Calculated properties

| Formula | Space group | System | Method | Result | measured |
|---|---|---|---|---|---|
| In3Lu | #221 | at the lattice parameters of NpIn3 | PBEsol | B0 56 GPa | - |
| Al3InN2Sb2 | #35 | - | PET-OMAD-S (machine-learned potential) | V/N 19 Å3/atom | - |
| SeSn | #186 | - | LDA | V/N 32 Å3/atom | SeSn (Fm-3m): volume = 27.27 Å³/atom (diffraction) |
| CdNaPbSb | #216 | - | LDA | calculated bandgap 0.0 eV | - |
| Br5Cs2Li2Na | #1 | under uniaxial strain of +3% in the [100] direction | evGW0@r2SCAN | calculated minimum direct band gap 7.086 eV | - |
| ceria (CeO2) | Fm-3m | - | PET-OMat-S (machine-learned potential) | B0 174 GPa | bulk modulus = 220 GPa (fluorite) |
| CoFe2Pd | #187 | - | EAM (force field) | V/N 12 Å3/atom | - |
| AlBi3O | #221 | - | r²SCAN | V/N 24 Å3/atom | - |
| As2BGa2P | #44 | biaxially strained by +1% in the (001) plane | HSE06 | distance from B to its farthest first-shell neighbor 2.141 Å; lattice strain perpendicular to the (001) planes -0.688 % | - |
| AgZn5 | Cmmm | -2.25% uniaxial strain along [010] | HSE06 | DOS within ~0.2 eV of EF 0.274 states/eV per atom; total energy per atom referenced to zero strain 1.696 meV atom⁻¹; uniaxial stress (tension positive) -1.846 GPa | - |
| CrRh | Pmma | - | SCAN | DOS within ~0.2 eV of EF 0.982 states/eV per atom; average Fermi velocity 3.565 10⁵ m/s | - |
| CuAs2O4 | P42/mbc | +1.5% biaxial strain in the (110) plane, other dimensions held | r2SCAN+D3(BJ) | average nearest-neighbor distance 1.814 Å; minimum first-shell coordination distance d_min of As 1.771 Å; distance from As to its farthest first-shell neighbor 1.834 Å | - |
| Ca2CuGeNi3Si | #156 | - | SOGGA | ΔHf -0.5 eV per atom | - |
| Co2FeTi2 | #71 | - | PBEsol | V/N 13 Å3/atom | - |
| B12Ta | #225 | - | HSE06 | calculated bandgap 0.0 eV | - |
| NiCuAl | Imma | - | r²SCAN | V/N 12 Å3/atom | - |